DFT results

[r2SCAN+rVV10] monoclinic AgI7Br2 in C2, monoclinic: calculated energy gap = 0.95 eV
[r²SCAN] monoclinic CsSr2ReO6 in P21, monoclinic: calculated energy gap = 2.25 eV
[HSE] cubic LiSrAs in P213, cubic: calculated energy gap = 1.82 eV
[r2SCAN+U] rhombohedral calcium manganite (CaMnO3) in R-3c, rhombohedral: calculated energy gap = 1.51 eV; vs measured: CaMnO3 (Pnma): band gap = 1.55 eV (onset of optical conductivity)
[GW (G0W0@r2SCAN)] orthorhombic inverse perovskite Ca3SiO in Pnma, orthorhombic: calculated energy gap = 0.83 eV; vs measured: band gap = 0.87 eV (powder, diffuse reflectance)
[HSE] tetragonal K4Na2Al2H11 in P4mm, tetragonal: calculated energy gap = 1.08 eV
[DD-r2SCANH with spin-orbit coupling] orthorhombic Cs2CuVSe4 in Fddd, orthorhombic: calculated energy gap = 2.24 eV
[HSE] monoclinic CsKTa2O6 in C2/m, monoclinic: calculated energy gap = 5.20 eV
[r2SCAN+U] tetragonal Li2FeF4 in I4/mmm, tetragonal: calculated energy gap = 3.48 eV
[HSE] rock-salt tin telluride: calculated energy gap = 0.18 eV; vs measured: band gap = 0.18 eV (NaCl type, 300 K)
[r2SCAN+rVV10] rhombohedral MoSi3N4F4 in R3m, rhombohedral: calculated energy gap = 1.91 eV
[r2SCAN+U+rVV10] Be3Cr2F12 in R-3: calculated energy gap = 3.73 eV